{"compound": "TaNbP2", "space_group": "Pmm2", "method": "r2SCAN meta-GGA", "lowest optical phonon at the zone centre (negative if imaginary) [cm⁻¹]": 83.11}
{"compound": "Ba2KSbO5", "space_group": "Immm", "system": "using the KBa2BiO5 cell parameters", "method": "GW (G₀W₀@HSE06)", "computed smallest direct gap [eV]": 4.395}
{"compound": "InMgRbF4", "space_group": "I4mm", "method": "HSE06+BSE", "refractive index at 589 nm with excitons": 1.992}
{"compound": "Ga4Ag2YCa", "space_group": "Amm2", "method": "PET-OMat-S (machine-learned potential)", "formation energy [eV/atom]": -0.43}
{"compound": "In2La2O2Se3S", "space_group": "Pmc21", "method": "SevenNet-0 (machine-learned potential)", "lowest optical phonon at the zone centre (negative if imaginary) [cm⁻¹]": -58.90}
{"compound": "BiRuNb", "space_group": "F-43m", "method": "HSE06 hybrid DFT", "electron effective mass [m_e]": 0.32}
{"compound": "HHgCl3", "space_group": "P-1", "method": "rVV10", "electron effective mass [m_e]": 0.51}
{"compound": "KInCl3", "space_group": "R3", "system": "-1% biaxial strain in the (0001) plane", "method": "PET-OMAD-S (machine-learned potential)", "volume [Å³/atom]": 30.7}
{"compound": "zinc-blende boron arsenide", "method": "DSH", "computed band gap [eV]": 1.91, "experiment": "band gap 1.81 eV (cubic)"}
{"compound": "Ti2GeO6", "space_group": "P-31m", "system": "using the Ti2SnO6 cell parameters", "method": "r2SCAN meta-GGA", "computed band gap [eV]": 1.55}
{"compound": "Zn4MgAg", "space_group": "P-6", "method": "HSE06 hybrid DFT", "density of states within about 0.4 eV of the Fermi level [states/eV per atom]": 0.188, "shear modulus (Hill average) [GPa]": 35.60, "Young's modulus (Hill average) [GPa]": 89.67, "highest zone-centre vibration of the computed cell [cm⁻¹]": 243.4, "Poisson's ratio (Hill average)": 0.259, "longitudinal speed of sound in a polycrystal [km/s]": 4.026}
{"compound": "Rb2NaInCl4", "space_group": "P2/m", "method": "vdW-DF2", "hole mass (harmonic mean over directions) [m_e]": 1.547}
{"compound": "Pd2ZnAl", "space_group": "P4/mmm", "system": "on the lattice of Pd2AuAl", "method": "PBEsol+SOC", "density of states within about 0.2 eV of the Fermi level [states/eV per atom]": 0.412, "mean Fermi velocity [10⁵ m/s]": 6.824}
{"compound": "SiGe", "space_group": "Fmmm", "system": "at a pressure of 3 GPa", "method": "r2SCAN meta-GGA", "longest distance from Ge to its first shell of neighbours [Å]": 2.399, "change in volume [%]": -3.525}
{"compound": "Ti3HfN4", "space_group": "Pmmm", "method": "DFT (PBEsol)", "volume [Å³/atom]": 9.9}
{"compound": "PtNiMo2Ti8", "space_group": "I4/mmm", "system": "-1.5% isotropic strain within the (100) plane", "method": "EAM (force field)", "volume [Å³/atom]": 16.2}
{"compound": "TiFeO3", "space_group": "Amm2", "method": "r2SCAN meta-GGA", "remark": "doubtful: the run may have ended in a false, metastable or unconverged electronic or spin state", "lowest optical phonon at the zone centre (negative if imaginary) [cm⁻¹]": 111.7}
{"compound": "Mo5V3", "space_group": "P4/mmm", "method": "PET-OMat-S (machine-learned potential)", "remark": "without LO-TO splitting", "highest zone-center phonon [cm-1]": 294}
{"compound": "K6O2Se", "space_group": "P-31m", "method": "r2SCAN meta-GGA", "volume [Å³/atom]": 32.0}
{"compound": "CdCaH2O2F2", "space_group": "Pm", "method": "DFT-LDA", "formation energy [eV/atom]": -2.31}
{"compound": "Y2Co2Cu", "space_group": "Immm", "method": "PET-OMat-S (machine-learned potential)", "shear modulus (Hill average) [GPa]": 27.51, "Young's modulus (Hill average) [GPa]": 75.05, "Poisson's ratio (Hill average)": 0.364, "longitudinal speed of sound in a polycrystal [km/s]": 4.373, "transverse speed of sound in a polycrystal [km/s]": 2.023, "elastic Debye temperature [K]": 260.1}
{"compound": "GaBiS3", "space_group": "P21/m", "method": "r2SCAN0", "computed band gap [eV]": 3.06}
{"compound": "tetragonal YC2", "space_group": "I4/mmm", "system": "-2% biaxial strain in the (001) plane", "method": "SOGGA", "density of states within about 0.2 eV of the Fermi level [states/eV per atom]": 0.246, "mean Fermi velocity [10⁵ m/s]": 9.595, "energy relative to the unstrained cell [meV/atom]": 10.56, "mean in-plane stress, positive in tension [GPa]": -6.551}
{"compound": "BiAgOTe", "space_group": "Cmme", "system": "at a pressure of 1.5 GPa", "method": "r2SCAN+D4", "computed band gap [eV]": 0.54}
{"compound": "Bi3GaIn2", "space_group": "I-4m2", "method": "DFT-LDA", "volume [Å³/atom]": 34.5}
{"compound": "AlGa4P5", "space_group": "I-4", "system": "using the Ga4AlAs5 cell parameters", "method": "r2SCAN meta-GGA", "mean distance to the nearest neighbour [Å]": 2.454, "mean distance from the P site to its 4 nearest neighbours [Å]": 2.455}
{"compound": "Zn3MgSe3Te", "space_group": "P3m1", "method": "DFT (PBEsol)", "elastic constant C13 [GPa]": 34.24, "elastic constant C33 [GPa]": 102.2, "elastic constant C44 [GPa]": 17.85, "Poisson's ratio (Hill average)": 0.324, "longitudinal speed of sound in a polycrystal [km/s]": 4.149, "transverse speed of sound in a polycrystal [km/s]": 2.118}
{"compound": "Mo2Si3C5", "space_group": "R3m", "system": "-1% isotropic strain within the (0001) plane", "method": "r2SCAN meta-GGA", "volume [Å³/atom]": 11.1}
{"compound": "Ba2AuTlO4", "space_group": "P4/mmm", "method": "DFT (PBEsol)", "lowest optical phonon at the zone centre (negative if imaginary) [cm⁻¹]": -104.5, "reflectance at 589 nm [%]": 19.03, "refractive index at 589 nm": 2.540, "extinction coefficient at 589 nm": 0.131, "refractive index at 193 nm": 1.773, "extinction coefficient at 193 nm": 1.041}
{"compound": "rock-salt barium monoxide", "space_group": "Fm-3m", "system": "-0.5% isotropic strain within the (001) plane", "method": "r2SCAN meta-GGA", "remark": "doubtful: two programs disagree under PBEsol; without LO-TO splitting", "highest zone-center phonon [cm-1]": 117, "experiment": "unstrained BaO (Fm-3m): highest zone-centre phonon 146 cm⁻¹ (infrared TO mode)"}
{"compound": "TaW3", "space_group": "Immm", "system": "+2% biaxial strain in the (001) plane", "method": "HISS", "density of states within about 0.2 eV of the Fermi level [states/eV per atom]": 0.286, "mean Fermi velocity [10⁵ m/s]": 8.090, "energy relative to the unstrained cell [meV/atom]": 19.40, "mean in-plane stress, positive in tension [GPa]": 9.073}
{"compound": "GeSiS2Se2", "space_group": "C2", "method": "DFT (PBEsol)", "computed smallest direct gap [eV]": 1.722}